First-principles data

Pb2GeSn (space group R3m); PBE; atomic volume: 36.6 Å^3/atom
Mg2C (space group Fm-3m, cubic), uniaxially strained by -3.6% along [001]; r2SCAN+D4; atomic volume: 12.7 Å^3/atom
calcite-type MgCO3, uniaxially strained by +1.2% along [11-20]; PBE+D3; atomic volume: 9.8 Å^3/atom; vs lab value: unstrained MgCO3 (R-3c): volume = 9.32 Å³/atom (diffraction)
ordered InP0.5As0.5 (space group Cm, monoclinic), biaxial ε_∥ = +0.8%, (001) plane; LDA; atomic volume: 26.5 Å^3/atom
Zr2N2O (space group I4/mmm, tetragonal); PBE; atomic volume: 18.0 Å^3/atom
ordered W0.25Mo0.75S2 (space group Imm2, orthorhombic), biaxial ε_∥ = +3%, (010) plane; PET-OMat-S+D3(BJ) (machine-learned potential); atomic volume: 18.4 Å^3/atom
Pt2NCl (space group P-4m2, tetragonal), biaxial ε_∥ = -0.8%, (001) plane; PBE; atomic volume: 15.6 Å^3/atom
Cd2SeTe (space group R3m); PBEsol (remark: doubtful); atomic volume: 31.2 Å^3/atom
TiSi2O6 (space group C2, monoclinic); r2SCAN+D3(BJ); atomic volume: 13.8 Å^3/atom
1T-FeI2, uniaxially strained by -1% along [11-20]; r2SCAN+rVV10; atomic volume: 30.9 Å^3/atom
CoCu2Al (space group R3m, rhombohedral); PBE; atomic volume: 12.4 Å^3/atom
BaSrNb2O6 (space group Fm-3m, cubic), biaxial ε_∥ = +0.5%, (001) plane; CHGNet 0.3.0 (machine-learned potential); atomic volume: 14.1 Å^3/atom
Zn2SnGeO6 (space group R3, rhombohedral), biaxial ε_∥ = +1%, (0001) plane; PET-OMAD-S (machine-learned potential); atomic volume: 10.8 Å^3/atom
Pb2HfTiO6 (space group P4/mmm, tetragonal); BLYP; atomic volume: 14.0 Å^3/atom
IrPdNiSi6 (space group Imm2); PBEsol; atomic volume: 14.6 Å^3/atom
ZrGe2SiSe8 (space group Imm2, orthorhombic), P = 4 GPa; r2SCAN; atomic volume: 22.5 Å^3/atom
CuAl2-type AgIn2, biaxial ε_∥ = +2.4%, (100) plane; PBE; atomic volume: 24.3 Å^3/atom; vs lab value: unstrained AgIn2 (I4/mcm): volume = 22.17 Å³/atom (diffraction)
Ta2W2NbC5 (space group C2, monoclinic), P = 8 GPa; MACE-MPA-0 (machine-learned potential); atomic volume: 10.9 Å^3/atom
In2NP (space group P3m1, trigonal); PET-MAD-S 1.6 (machine-learned potential); atomic volume: 20.3 Å^3/atom
SnGe2S3 (space group P-3m1, trigonal); PBE; atomic volume: 21.6 Å^3/atom
B2 NiAl; PBE; atomic volume: 12.1 Å^3/atom; vs lab value: volume = 11.96 Å³/atom (diffraction)
tetragonal CaTiO3 (space group I4/mcm); PET-OMAD-S (machine-learned potential); atomic volume: 11.0 Å^3/atom; vs lab value: volume = 11.76 Å³/atom (298 K, diffraction)
ordered In0.5Al0.5P (space group P-4m2, tetragonal); PBE; atomic volume: 23.4 Å^3/atom
Hg6SeTe5 (space group P2/m, monoclinic); PET-OMAD-S (machine-learned potential); atomic volume: 26.6 Å^3/atom